DFT results

zinc-blende CdS; HSE06; C33: 73.3 GPa; C44: 27.4 GPa; C66: 27.4 GPa
Tl in P63/mmc; revTPSS; C33: 62.2 GPa; C44: 9.5 GPa; C66: 4.9 GPa; vs observed: C33 = 52.8 GPa (single crystal, 300 K), C44 = 7.2 GPa (hexagonal, single crystal, 298 K), C66 = 2.7 GPa (hexagonal, single crystal, 298 K)
TmPO4 in I41/amd; LDA; C33: 416 GPa; C44: 87.8 GPa; C66: 23.1 GPa; vs observed: C44 = 67 GPa (zircon, earlier measurement), C66 = 16 GPa (zircon, earlier measurement)
3C-SiC in F4̄3m, cubic; HSE06; C33: 416 GPa; C44: 261 GPa; C66: 261 GPa; vs observed: C44 = 236 GPa
Cr₂AlC MAX phase; MS2; C33: 336 GPa; C44: 132 GPa; C66: 140 GPa
CsCl-type NH₄Cl in P4̄3m, cubic; vdW-DF-cx; C33: 46.4 GPa; C44: 15.0 GPa; C66: 15.0 GPa
cubic EuF₂ in Fm3̄m, cubic; B3LYP; C33: 117 GPa; C44: 28.8 GPa; C66: 28.8 GPa; vs observed: C44 = 31.7 GPa (fluorite, single crystal, 77 K, ultrasonic)
hexagonal CrH in P6₃/mmc, hexagonal; vdW-DF3-opt2; C33: 482 GPa; C44: 194 GPa; C66: 136 GPa